MgCuO2 (magnesium copper oxide) (space group Amm2, no. 38) by PET-OMat-S (machine-learned potential) -> bulk modulus B0 123 GPa
ordered AlSb0.75P0.25 (space group P-43m, no. 215) by PBEsol -> calculated min. direct gap 0.871 eV
ordered Ga0.5Al0.5N (space group R3m, no. 160) by PET-OMat-S (machine-learned potential) -> lowest zone-centre optic mode frequency (negative when imaginary) 178.7 cm-1
ordered Ga0.6Al0.4Sb (space group R3m, no. 160), (0001) in-plane biaxial strain of +4.5% by PBE -> ΔE vs. the undeformed cell 35.67 meV per atom, mean biaxial stress (tension positive) 3.897 GPa
CaAl2Si2 (calcium aluminum silicide) (space group P-3m1, no. 164) by PBEsol -> volume per atom 20.7 A^3/atom [measured: volume 21.11 Å³/atom (diffraction)]
KLuSn2O6 (space group P4/mmm) by r2SCAN -> calculated min. direct gap 2.885 eV
CsCl-type LuHg (space group Pm-3m, no. 221) by vdW-DF-cx -> D(E) averaged from about 0.2 eV below to about 0.2 eV above EF 0.690 states/eV per atom, average vF 5.077 10⁵ m/s
beta1-trinickel silicide by PET-OMat-S (machine-learned potential) -> volume per atom 10.7 A^3/atom